First-principles data

crystal  symmetry  case  experiment  method  result
gamma-TiAl  P4/mmm  at 4 GPa  -  DFT-PBEsol  ΔV/V0 -3.065 %
cubic cadmium(II) telluride  -  at 1 GPa  CdTe (zincblende, F-43m) at ambient pressure: hole mass = 0.66 m_e  DFT-PBE  directionally averaged hole effective mass (harmonic mean) 0.142 m_e
BaCa2As2  P-3m1  -  -  DFT-PBEsol  volume 32 Å3/atom
pyrite-type platinum diarsenide  -  -  volume = 17.71 Å³/atom (diffraction)  DFT-PBEsol  volume 18 Å3/atom